DFT results

| Formula | Space group | Case | measured | Theory | Remark | Result |
|---|---|---|---|---|---|---|
| AlBN2 | C2 | - | - | PBEsol | - | volume 8.9 Å3/atom |
| AgPt | P-6m2 | ε_[0001] = +2.25%, uniaxial | - | PBEsol | - | electronic density of states near the Fermi level (within about 0.2 eV) 0.389 states/eV per atom; mean magnitude of the group velocity on the Fermi surface 8.863 10⁵ m/s; strain energy per atom 5.069 meV atom⁻¹; σ (uniaxial, tension positive) 5.088 GPa |
| AlLaO3 | I4/mcm | - | AlLaO3 (amorphous): band gap 5.6 eV | AM05 | - | calculated electronic band gap 3.47 eV |
| rutile VO2 | P42/mnm | started as rutile | - | PBEsol | - | electronic density of states near the Fermi level (within about 0.4 eV) 0.555 states/eV per atom; spin polarization around the Fermi energy 78.67 %; maximum atom-resolved spin moment 1.033 μB |
| BiNbSe4 | P-6m2 | - | - | optB88-vdW | without LO-TO splitting | highest optical phonon frequency at Γ 245 cm⁻¹ |
| rutile SnO2 | P42/mnm | - | - | PBEsol | - | m_h* (harmonic average over directions) 1.441 m_0 |
| ordered In0.5Ga0.5S0.5Se0.5 | P-3m1 | +3.6% biaxial strain in (0001), no Poisson relaxation | - | PBE+D3(BJ) | without LO-TO splitting | highest optical phonon frequency at Γ 277 cm⁻¹ |
| AgF4Sc | R-3m | - | - | PBE | - | electron effective mass 0.66 m_0 |
| CrI3 | - | two-dimensional crystal, both in-plane lattice constants changed by +1.5% | - | MACE-MPA-0 (machine-learned potential) | - | strain energy per atom 2.395 meV atom⁻¹; average in-plane stress σ_2D (+ tensile, − compressive) 0.463 N/m |
| Al2GaN3 | C222 | at a pressure of 5 GPa | Al2GaN3 (alloy, P63mc): band gap 4.87 eV (film, optical transmittance and reflectance) | HSE06@PBE | - | calculated minimum direct energy gap 4.736 eV |
| ordered ZnSe0.75Te0.25 | Cm | ε_[010] = +2%, uniaxial | - | Stillinger-Weber (force field) | - | strain energy per atom 2.975 meV atom⁻¹; σ (uniaxial, tension positive) 1.979 GPa |
| AlAs3Ga2 | Cc | - | - | PET-OMat-S (machine-learned potential) | - | volume 23.7 Å3/atom |
| BiNbO6Pb2 | P4/mmm | at a pressure of 4 GPa | - | r²SCAN | - | calculated electronic band gap 0.00 eV |
| HLi | P63/mmc | - | HLi (Fm-3m): volume 8.45 Å³/atom (diffraction) | MACE-MPA-0 (machine-learned potential) | - | volume 9.6 Å3/atom |
| BiO6RuSc2 | R3 | in the BiRuFe2O6 lattice | - | LAK | - | electronic density of states near the Fermi level (within about 0.2 eV) 0.388 states/eV per atom; spin polarization around the Fermi energy -99.98 %; maximum atom-resolved spin moment 0.789 μB |
| CaF2-type Ga2Pt | - | - | - | PBE | - | electronic density of states near the Fermi level (within about 0.2 eV) 0.419 states/eV per atom; mean magnitude of the group velocity on the Fermi surface 9.733 10⁵ m/s |
| Ru2P | Pnma | +1% biaxial strain in the (001) plane | - | PBEsol | - | electronic density of states near the Fermi level (within about 0.4 eV) 0.930 states/eV per atom; strain energy per atom 3.083 meV atom⁻¹; mean biaxial stress (tension positive) 3.298 GPa |
| layered LiNiO2 | R-3m | - | - | PBE | - | volume 8.6 Å3/atom |
| Au2MgPbSn2 | R3m | - | - | MACE-MPA-0 (machine-learned potential) | - | volume 25.6 Å3/atom |
| NiPt | P-6m2 | - | Ni0.5Pt0.5 (alloy, Fm-3m): ordered moment 0.28 μB (for Ni, magnetic diffuse neutron scattering) | r²SCAN | - | electronic density of states near the Fermi level (within about 0.2 eV) 1.134 states/eV per atom; mean magnitude of the group velocity on the Fermi surface 3.048 10⁵ m/s; spin polarization around the Fermi energy -69.60 %; maximum atom-resolved spin moment 0.905 μB |
| Cu2NiO3 | P42/mmc | - | - | AM05 | - | calculated electronic band gap 0.00 eV |
| SrInCrF6 | P-31c | - | - | PBE+U | - | heat of formation -3.16 eV atom⁻¹ |
| ordered InGa0.5Al0.5S3 | R3 | ordered, space group R3, 88% unlike pairs | - | PBEsol | - | volume 19.6 Å3/atom |
| PtSSe | P-3m1 | - | - | vdW-DF-C09 | - | elastic stiffness constant C44 43.48 GPa; Poisson's ratio ν_H in the Hill approximation 0.232 |
| CuKN2V | P-4m2 | - | - | LAK | - | magnetic moment per atom 0.20 μ_B/atom |
| MoPtS4 | P-6m2 | ε_[11-20] = -1.6%, uniaxial | - | PBE+D3(BJ) | - | volume 17.8 Å3/atom |
| K4NbO6Sb | P3 | - | - | PBE | - | mass density 3.579 g cm⁻³; average nearest-neighbor distance 2.193 angstrom; a-axis length 6.164 angstrom; lattice constant c 6.585 angstrom; average nearest-neighbor distance at the 3-coordinate Nb site 1.860 angstrom |
| A7 Sb | - | (0001)-plane biaxial strain: +1% | - | RPBE | doubtful: the k-mesh, or the interpolation on it, may be too coarse | electronic density of states near the Fermi level (within about 0.2 eV) 0.065 states/eV per atom |
| MgHgPBr | R3m | - | - | PET-OMat-S (machine-learned potential) | - | heat of formation -0.48 eV atom⁻¹ |
| Ca2CdGe | Fmmm | - | - | PBE | doubtful | minimum distance from Ge to its nearest neighbors 3.175 angstrom |
| MgGePb2N4 | C2 | - | - | optB88-vdW | - | volume 16.2 Å3/atom |
| O3RuV | R3c | - | - | PBE+rVV10L | not the ground state | magnetic moment per atom 0.00 μ_B/atom |